Simulation summary

LuInGa [P-6m2]
functional: HSE06
calculated band gap E$_{g}$: 0.00 eV

Ti$_{2}$ZrN$_{3}$ [P4/mmm]
functional: PET-OMat-S (machine-learned potential)
remark: without LO-TO splitting
ω$_{max}$(Γ): 580 cm⁻¹

PbAg$_{2}$SrGe [Imm2]
functional: r2SCAN
calculated band gap E$_{g}$: 0.00 eV

Ag$_{2}$Pt$_{3}$ [P-3m1]
functional: PBEsol
density of states within about 0.2 eV of the Fermi energy: 0.839 states/eV per atom

Mg$_{3}$Cd$_{3}$Se$_{5}$Te [P3m1]
functional: PBEsol
E$_{f}$: -0.82 eV per atom

Ga$_{4}$NPAs$_{2}$ [P-4m2]
functional: HSE06
calculated band gap E$_{g}$: 0.81 eV

SrCoO6Br [P312], +1% uniaxial strain along [0001]
functional: PBEsol
calculated band gap E$_{g}$: 0.71 eV

LaCaNO [R3m]
functional: r2SCAN
remark: without LO-TO splitting
ω$_{max}$(Γ): 489 cm⁻¹

InZnPtZr [F-43m]
functional: r2SCAN
density of states within about 0.2 eV of the Fermi energy: 0.377 states/eV per atom
mean carrier speed at the Fermi energy: 6.044 10⁵ m/s
unscreened plasma energy averaged over polarisation directions: 4.993 eV
directionally averaged resistivity–mean free path product: 14.22 10⁻¹⁶ Ω m²

ordered HfSnSe$_{0.5}$S$_{0.5}$ [P4mm]
functional: PBEsol
elastic stiffness constant C$_{44}$: 16.64 GPa
VRH Poisson's ratio: 0.339
longitudinal wave velocity of the polycrystalline aggregate: 4.154 km/s
transverse wave speed c$_{T}$ in a polycrystalline solid: 2.051 km/s
elastic-constant Debye temperature T$_{D}$: 250.9 K

Pb2WO5 [C2/c]
functional: MACE-MPA-0 (machine-learned potential)
elastic-constant Debye temperature T$_{D}$: 232.9 K

VInO$_{4}$-III, +0.75% shear strain between [010] and [001]
functional: PET-OMat-S (machine-learned potential)
wavenumber of the lowest-lying optical phonon at the Brillouin zone centre (negative if imaginary): 100.1 cm⁻¹

CuO [P4$_{2}$/mmc], -0.8% uniaxial strain along [100]
functional: LDA
volume: 10.2 Å^3/atom
expt.: unstrained CuO (C2/c): volume 10.13 Å³/atom (diffraction)

ZnAgNO$_{4}$ [I-4]
functional: MACE-MPA-0 (machine-learned potential)
remark: doubtful: the cell is unstable against strain in DFT
elastic stiffness constant C$_{44}$: 16.04 GPa
VRH Poisson's ratio: 0.400
longitudinal wave velocity of the polycrystalline aggregate: 4.783 km/s
transverse wave speed c$_{T}$ in a polycrystalline solid: 1.951 km/s
elastic-constant Debye temperature T$_{D}$: 278.2 K

RbCd4P2As [R-3m]
functional: BEEF-vdW
calculated band gap E$_{g}$: 0.00 eV

Cs2AuBi [Cmcm]
functional: r2SCAN
remark: doubtful
ε$_{s}$: 12.0

NiCu2Zn [P4/mmm]
functional: PET-OMAD-S (machine-learned potential)
remark: without LO-TO splitting
ω$_{max}$(Γ): 259 cm⁻¹

Be2CdHgS4 [I-4]
functional: PET-OMat-S+D3(BJ) (machine-learned potential)
wavenumber of the lowest-lying optical phonon at the Brillouin zone centre (negative if imaginary): 58.46 cm⁻¹
average lattice thermal conductivity at room temperature: 3.766 W/(m·K)
lattice thermal conductivity κ$_{⊥}$ (normal to c) at room temperature: 4.051 W/(m·K)
c-axis component of the lattice thermal conductivity tensor at room temperature: 3.196 W/(m·K)
direction-averaged lattice contribution to the thermal conductivity at room temperature with every element isotopically pure: 3.836 W/(m·K)

Pd$_{2}$PtHf [I4/mmm]
functional: r2SCAN
E$_{f}$: -0.91 eV per atom

V$_{2}$Na$_{2}$MgBaO$_{8}$ [P-3]
functional: HSE06
calculated band gap E$_{g}$: 5.69 eV

YSc$_{2}$N$_{3}$ [Immm]
functional: LDA
volume: 11.9 Å^3/atom

Pt$_{6}$Ti$_{2}$HfSr$_{3}$ [Cmmm]
functional: PET-OMat-S (machine-learned potential)
volume: 20.8 Å^3/atom

GaNiPdBa [R3m]
functional: HSE06
volume: 22.5 Å^3/atom

Zn$_{3}$PdRh$_{2}$ [P4/mmm], +0.5% biaxial strain in the (100) plane
functional: vdW-DF2
volume: 15.4 Å^3/atom